Simulation summary

At the r²SCAN+rVV10 level, Cd3I2 (P-3m1, No. 164) shows a ΔHf of -0.2 eV/atom.
Experiment gives Na3Sb (P63/mmc) a formation enthalpy of -200 kJ/mol, or -0.53 eV/atom (298 K, thermochemical tables). According to r²SCAN+rVV10, hexagonal Na3Sb (P63/mmc) has a ΔHf of -0.6 eV/atom.
According to r2SCAN meta-GGA, C11H9O10 (R-3, No. 148) has a ΔHf of -0.7 eV/atom.
According to r2SCAN meta-GGA, ZrIrAl5 (P4/mmm) has a ΔHf of -0.7 eV/atom.
According to r2SCAN meta-GGA, BiTh2N2 (I4/mmm) has a ΔHf of -1.7 eV/atom.
According to r2SCAN meta-GGA, Li2SnPoO6 (Pnn2) has a ΔHf of -1.5 eV/atom.
According to r²SCAN+rVV10, TlSnBr3 (Cmcm) has a ΔHf of -0.9 eV/atom.
According to r2SCAN meta-GGA, InGaTeO6 (P312, No. 149) has a ΔHf of -1.6 eV/atom.
At the r²SCAN+rVV10 level, NiZrTe (I4/mmm, No. 139) shows a ΔHf of -0.4 eV/atom.
At the r2SCAN meta-GGA level, Zr2Ir3Ga (P63/mmc) shows a ΔHf of -0.9 eV/atom.
According to r2SCAN meta-GGA, Cs3TlV2O6F2 (C2) has a ΔHf of -2.5 eV/atom.
According to r2SCAN meta-GGA, NaLaFeH6 (F-43m, No. 216) has a ΔHf of -0.5 eV/atom.
Experiment gives LaNi2 (phase not stated) a formation enthalpy of -59.9 kJ/mol. According to DFT (PBE), LaNi2 (P6/mmm) has a ΔHf of -0.3 eV/atom.
At the r2SCAN meta-GGA level, BaPaIr2 (Fm-3m) shows a ΔHf of -0.1 eV/atom.
At the r2SCAN meta-GGA level, YRhO3 (R-3c, No. 167) shows a ΔHf of -2.3 eV/atom.
According to r2SCAN meta-GGA, CuZnS2 (P3m1) has a ΔHf of -0.6 eV/atom.
At the r2SCAN meta-GGA level, Nd4O4Se3 (Amm2, No. 38) shows a ΔHf of -3.0 eV/atom.
At the r2SCAN meta-GGA level, Th2SbO2 (I4/mmm, No. 139) shows a ΔHf of -2.9 eV/atom.
At the r2SCAN meta-GGA level, YFe2Ge2 (I4/mmm, No. 139) shows a ΔHf of -0.5 eV/atom.
At the HSE06+D3 level, Li2PdCl6 (R-3) shows a ΔHf of -1.2 eV/atom.
According to r2SCAN meta-GGA, RbGaH2 (Pnma) has a ΔHf of -0.3 eV/atom.
According to r2SCAN meta-GGA, Pt2In2Sn (P63/mmc, No. 194) has a ΔHf of -0.6 eV/atom.
According to r2SCAN meta-GGA, Os3IrB4 (P-6m2, No. 187) has a ΔHf of -0.2 eV/atom.
At the r2SCAN meta-GGA level, Pt3Tl2P (P6/mmm) shows a ΔHf of -0.2 eV/atom.
At the r2SCAN meta-GGA level, U2RhGa8 (P4/mmm, No. 123) shows a ΔHf of -0.5 eV/atom.
According to DFT (PBE), BaAlSi (P-6m2, No. 187) has a ΔHf of -0.4 eV/atom.
At the HSE06 hybrid DFT level, CaY2CF4 (R-3m, No. 166) shows a ΔHf of -3.1 eV/atom.
According to r²SCAN+rVV10, BPS4 (I-4, No. 82) has a ΔHf of -0.4 eV/atom.
According to r2SCAN meta-GGA, Ca2HfSe4 (Fd-3m, No. 227) has a ΔHf of -1.8 eV/atom.
According to r2SCAN meta-GGA, Li4ZnBeO4 (I-42m, No. 121) has a ΔHf of -1.9 eV/atom.
At the DFT (PBE) level, KNi4Se2 (Cmmm, No. 65) shows a ΔHf of -0.4 eV/atom.
At the r2SCAN meta-GGA level, Ni12Sn3Te2 (C2/m, No. 12) shows a ΔHf of -0.1 eV/atom.